Formula; Space group; System; experiment; Theory; Remark; Result
BaSrS2O8; R-3; at 5 GPa; -; r²SCAN; without LO-TO splitting; highest zone-center phonon frequency 1180 cm-1
RuPt2; Immm; -; -; optB86b-vdW; -; volume 14.7 Å³/atom
MgC2; P6/mmm; on the lattice of MgB2; -; HSE06; -; calculated band gap 0.00 eV
gamma-TaNO; -; -3% uniaxial strain along [001]; TaNO (C2/m): a = 12.931, b = 3.874, c = 6.698 Å (powder X-ray diffraction, on the paper's own axes); r²SCAN; -; "lattice constant a 13.10 Å; lattice constant b 3.875 Å; lattice constant c 6.520 Å; density 8.786 g/cm³; mean distance to the nearest neighbour 1.938 Å; shortest distance from Ta to its first shell of neighbours 1.887 Å"
CaScS2; P4/mmm; on the lattice of CaYS2; -; GGA-PBEsol; -; "density of states within about 0.2 eV of the Fermi level 0.394 states/eV per atom; mean Fermi velocity 5.711 10⁵ m/s; Drude plasma energy (mean over directions) 4.206 eV; Drude plasma energy (in the basal plane) 4.251 eV; Drude plasma energy (along c) 4.115 eV; resistivity times mean free path, ρλ (mean over directions) 17.01 10⁻¹⁶ Ω m²"
Ta2CrIr; P4/mmm; -; -; GGA-PBEsol; -; lowest optical phonon at the zone centre (negative if imaginary) 109.3 cm⁻¹
CaGd2InS; P4/mmm; -; -; BLYP+U; not the ground state; "density of states within about 0.2 eV of the Fermi level 0.454 states/eV per atom; spin polarisation near the Fermi level 20.84 %; largest spin moment on one atom 6.981 μB"
Hf2ZrGa3Al6; Fmmm; -0.8% biaxial strain in the (001) plane; -; PET-MAD-S 1.6 (machine-learned potential); -; lowest optical phonon at the zone centre (negative if imaginary) 71.39 cm⁻¹
Ca3MgO4; Pmmm; -; -; mBEEF; -; volume 13.1 Å³/atom
SrRhGe3; I4mm; at 7.5 GPa; -; SevenNet-0 (machine-learned potential); -; volume 19.1 Å³/atom
Sr3CaSe8; P2; +1.6% uniaxial strain along [001]; -; PET-MAD-S 1.6+D3(BJ) (machine-learned potential); -; lowest optical phonon at the zone centre (negative if imaginary) 51.17 cm⁻¹
Mg4NiRh; Cmmm; -; -; r²SCAN; -; volume 16.8 Å³/atom
NaAgTe; Cmme; -; -; HSE06; -; "calculated smallest direct gap 3.030 eV; hole mass (harmonic mean over directions) 0.776 m_e"
RbBiCl3F; Cm; -; -; GGA-PBEsol; -; mean distance from the Bi site to its first shell of neighbours 2.277 Å
WAu2Ag; P4/mmm; -; -; GGA-PBEsol; -; "resistivity times mean free path, ρλ (mean over directions) 9.567 10⁻¹⁶ Ω m²; resistivity times mean free path, ρλ (in the basal plane) 7.897 10⁻¹⁶ Ω m²; resistivity times mean free path, ρλ (along c) 16.58 10⁻¹⁶ Ω m²; Poisson's ratio (Hill average) 0.373; longitudinal speed of sound in a polycrystal 3.854 km/s; transverse speed of sound in a polycrystal 1.736 km/s"
Pt3Au2Cu; P-3m1; -1.5% uniaxial strain along [1-100], other dimensions held; -; EAM (force field); -; lowest optical phonon at the zone centre (negative if imaginary) 30.78 cm⁻¹
MgFePt2; P4/mmm; +1% biaxial strain in the (001) plane; -; rVV10; -; lowest optical phonon at the zone centre (negative if imaginary) 76.37 cm⁻¹
CdPtSn2O6; Cmmm; +0.75% uniaxial strain along [001]; -; r²SCAN; without LO-TO splitting; highest zone-center phonon frequency 725 cm-1
Ag2Li2SrP2; R-3m; -; -; GGA-PBEsol; -; "shear modulus (Hill average) 34.59 GPa; Young's modulus (Hill average) 87.42 GPa; elastic constant C11 117.8 GPa; elastic constant C12 35.62 GPa; elastic constant C13 30.68 GPa"
cinnabar CdTe; P3121; -; -; Stillinger-Weber (force field); -; lowest optical phonon at the zone centre (negative if imaginary) 16.66 cm⁻¹
AgCoZnGa; F-43m; on the lattice of IrCoZnGa; -; HSE03; -; calculated band gap 0.00 eV
YAlO3 perovskite; -; -2.4% biaxial strain in the (001) plane, other dimensions held; -; r²SCAN; without LO-TO splitting; highest zone-center phonon frequency 799 cm-1
HfMgAl2; P4/mmm; -; -; HSE06; -; "density of states within about 0.2 eV of the Fermi level 0.235 states/eV per atom; mean Fermi velocity 8.788 10⁵ m/s; shear modulus (Hill average) 73.27 GPa; Young's modulus (Hill average) 174.4 GPa; elastic constant C11 180.5 GPa; elastic constant C12 39.17 GPa"
Bi2InTe2Se2Cl; Cm; -; -; r²SCAN; doubtful: it relaxed to a cell whose proportions differ from the given one's by over 8%; mean electron effective mass 0.26 m_e
Na2HgSnSe3S; P1; -; -; GGA-PBEsol; -; volume 29.4 Å³/atom
CuBiW2O8; P1; +1% biaxial strain in the (001) plane, other dimensions held; -; r²SCAN; -; "lowest optical phonon at the zone centre (negative if imaginary) 46.89 cm⁻¹; mean electronic relative permittivity 5.888; long-wavelength refractive index (mean over directions) 2.426"
IrPdCuAl; F-43m; +1% uniaxial strain along [110]; -; WC; -; "density of states within about 0.2 eV of the Fermi level 0.378 states/eV per atom; mean Fermi velocity 5.375 10⁵ m/s"
ScNaTe2; R3m; -; -; SevenNet-0 (machine-learned potential); -; "elastic constant C44 1.87 GPa; Poisson's ratio (Hill average) 0.389"
K6O2S; P-31m; -; -; LDA; -; volume 28.1 Å³/atom
ZrGeO4; I41/a; -0.8% biaxial strain in the (100) plane; -; rigid-ion Morse (force field); -; lowest optical phonon at the zone centre (negative if imaginary) 169.8 cm⁻¹
Zr2PtS2Se4; P3m1; -; -; rVV10; without LO-TO splitting; highest zone-center phonon frequency 299 cm-1
Ti3Sn2S5Se5; P3m1; on the lattice of Hf3Sn2S5Se5; -; r²SCAN+D3(BJ); -; calculated band gap 0.22 eV